Computed values

formula & symmetry & case & theory & remark & result & measured \\
\hline
PtSnO$_{4}$ (platinum tin oxide) & No. 13 & (120) slab & r2SCAN & - & γ$_{surf}$ 1.69 J m-2 & - \\
Zn$_{2}$SnGeAs$_{4}$ & No. 82 & - & Boltzmann equation in r2SCAN & - & relative coherence contribution to the lattice thermal conductivity at 300 K (BTE, r2SCAN) 0.76 %; max-to-min anisotropy ratio of the phonon thermal conductivity at 300 K from r²SCAN BTE calculations 1.05; minimum over directions of the lattice thermal conductivity κ$_{l}$ at 300 K from r2SCAN Boltzmann transport 15.52 W m-1 K-1; average frequency-normalised phonon linewidth at 300 K (Boltzmann transport, r2SCAN) 0.87 %; κ$_{l}$,avg at T = 300 K (r²SCAN) 15.8 W m-1 K-1 & - \\
Ta$_{3}$B$_{4}$ (tantalum boride) & No. 71 & - & r2SCAN & - & net magnetization 0.00 μB per atom & - \\
Mg$_{3}$Bi$_{2}$ intermetallic & No. 122 & - & r2SCAN & - & formation energy -0.33 eV atom⁻¹ & Mg3Bi2 (P-3m1): formation enthalpy -150 kJ/mol (298 K, thermochemical tables) \\
LiTi$_{2}$N$_{3}$ (lithium titanium nitride) & No. 71 & - & r2SCAN, harmonic & - & lowest Γ-point optical phonon frequency (r2SCAN, negative if imaginary) 136 cm^-1; highest q = 0 phonon frequency from the analytic part of the r2SCAN dynamical matrix 691 cm^-1; lowest r2SCAN phonon frequency at zone-boundary points q = G/2 (negative if imaginary) 63 cm^-1; most negative vibrational frequency with the r2SCAN meta-GGA (0 if all frequencies are real) 0 cm^-1; highest lattice vibrational frequency from the r2SCAN meta-GGA 751 cm^-1; average phonon frequency ⟨ω⟩ calculated with r2SCAN 410 cm^-1 & - \\
MgAlF5 & Immm & - & a fit to the RPA's screening (on r2SCAN's bands) & - & inverse screening radius 1.50 Å⁻¹ & - \\
HgTaHS$_{2}$ & No. 160 & carriers: electrons, per-atom: 0.05 & r2SCAN & - & r2SCAN superconducting T$_{c}$ for n-type doping of 0.05 electrons/atom 19.9 K; r2SCAN-based critical temperature for superconductivity in anisotropic theory under n-type doping of 0.05 electrons per atom 22.8 K; electron-phonon coupling strength calculated with r2SCAN for 0.05 added electrons per atom 1.79; logarithmic average phonon frequency ω$_{log}$ at a doping of 0.05 electrons per atom in r2SCAN 11.8 meV & - \\
TlHoTe$_{2}$ (thallium holmium telluride) & No. 166 & - & PBEsol, with HSE06's band energies & - & electron mobility along the c axis of a tetragonal, trigonal or hexagonal crystal 23 cm²/(V s) & - \\
FeAlBP$_{3}$O$_{12}$ & No. 147 & - & r2SCAN+U & - & volume per atom 11.1 A^3/atom & - \\
CdZnAl4O8 & F-43m & (210) surface & r2SCAN & may be polar & γ$_{surf}$ 1.77 J m-2 & - \\
Si3O6At & C2/m & - & HSE06 & - & theoretical lowest direct bandgap 2.22 eV & - \\
V$_{2}$WO$_{6}$ (vanadium tungsten oxide) & No. 136 & - & r2SCAN+U+rVV10 & - & K$_{0}$ 232 GPa & - \\
KLi2YP2 & P-3m1 & - & r2SCAN+rVV10 & - & mass per unit volume 2.68 g/cc; energy above the convex hull of competing phases 12 meV atom⁻¹; cohesion energy 3.66 eV atom⁻¹ & - \\
BeCdGe$_{2}$P$_{4}$ & No. 82 & - & perturbation theory (r2SCAN) & - & high-frequency dielectric constant used as input to AMSET 10.4 & - \\
Sr6CoAl2Ta3O18 & Immm & - & HSE06 & - & theoretical electronic band gap 4.21 eV & - \\
Ca$_{2}$Nd$_{2}$TeSe$_{3}$ & No. 139 & - & r2SCAN & - & volume per atom 28.0 A^3/atom & - \\
Li$_{6}$Mg$_{2}$Ta$_{5}$Sb$_{5}$O$_{30}$ & No. 1 & - & r2SCAN & - & net magnetization 0.00 μB per atom & - \\
GaPHI & No. 156 & - & r2SCAN+rVV10 & - & K$_{0}$ 31 GPa & - \\
RaTaO$_{3}$ (radium tantalum oxide) & No. 221 & - & r2SCAN & - & ΔR between polarizations at 633 nm 0 points & - \\
Li$_{3}$Mg$_{2}$CdBi$_{3}$ intermetallic & No. 44 & gap: HSE06, wavelength: 346, period: 100, width: 30, height: 150 & Meep, on r2SCAN+rVV10 with the gap of HSE06 & - & ER of the wire-grid polarizer (WGP) at 346 nm 51.5 dB; WGP transmission T (λ = 346 nm) 55 % & - \\
BaFe2O4 & P21/c & - & r2SCAN+U & - & theoretical electronic band gap 3.54 eV & - \\
ScZr3Pd8Pt4 & I4/mmm & - & r2SCAN & - & volume per atom 16.0 A^3/atom & - \\
Ac$_{2}$O$_{3}$ (actinium oxide) & No. 12 & - & PBEsol & - & mass per unit volume 9.29 g/cc; energy above the convex hull of competing phases 24 meV atom⁻¹ & Ac2O3 (hexagonal La2O3 type, P-3m1): density 9.19 g/cm³ (X-ray diffraction) \\
Be$_{4}$Si$_{3}$P$_{2}$Se$_{3}$(101) & No. 115 & - & r2SCAN & may be polar & γ$_{surf}$ 1.10 J m-2 & - \\
TlPbF$_{3}$ (thallium lead fluoride) & No. 160 & (11$\bar{2}$0) slab & r2SCAN+rVV10 & - & γ$_{surf}$ 0.23 J m-2 & - \\
PdSiSe & No. 198 & - & r2SCAN+rVV10 & - & K$_{0}$ 124 GPa & - \\
K$_{3}$NaMg$_{2}$Si$_{2}$O$_{8}$(100) & No. 81 & - & r2SCAN+rVV10 & - & γ$_{surf}$ 1.06 J m-2 & - \\
Mn$_{5}$Ge$_{3}$O$_{12}$ & No. 88 & - & r2SCAN+U & - & maximum local magnetic moment 4.42 μ_B; saturation magnetic polarisation J$_{s}$ 0.00 T; energetic preference for ferromagnetism over the lowest-lying alternative ordering -1 meV per magnetic atom & - \\
Lu2Si2O7 & P21/c & - & r2SCAN, quasi-harmonic to first order & - & mean linear thermal expansion coefficient at 300 K from r2SCAN 2.2 ×10⁻⁶ K⁻¹; average linear thermal expansion coefficient from 300 to 1000 K calculated with r2SCAN 3.3 ×10⁻⁶ K⁻¹; mode-averaged Grüneisen parameter at 300 K calculated with the r²SCAN functional 0.43; (∂P/∂T)_V at 300 K (r2SCAN) 0.98 MPa/K & Lu2Si2O7 (C2/m): linear thermal expansion coefficient 5.4 10⁻⁶/K (polycrystal, 295 to 1523 K, dilatometry up to 1250 °C) \\
ilmenite-type CaSnO$_{3}$ & - & - & Boltzmann equation in the hybrid HSE06 & - & HSE06 BTE fraction of phonon thermal conductivity arising from intermode tunneling at 300 K 2.39 %; κ$_{lat}$ anisotropy (most conductive over least conductive direction) at T = 300 K in HSE06 1.5; smallest eigenvalue of the HSE06 κ$_{l}$ tensor at 300 K 9.15 W m-1 K-1; mean fractional phonon linewidth ⟨Γ/ω⟩ at T = 300 K from HSE06 1.5 %; average κ$_{L}$ at 300 K (HSE06, BTE) 11.97 W m-1 K-1 & CaSnO3 (Pnma): thermal conductivity 0.0327 W/(cm K) (ceramic, 318.7 K, sample density 5.08 g/cm3, water absorption 0.57%, longitudinal heat flow) \\
chalcopyrite ZnSnN$_{2}$ & No. 122 & - & r2SCAN & - & mass per unit volume 6.52 g/cc; energy above the convex hull of competing phases 7 meV atom⁻¹; cohesion energy 3.63 eV atom⁻¹ & - \\
Ge5Se6 & C2/m & - & r2SCAN & - & formation energy -0.15 eV atom⁻¹ & - \\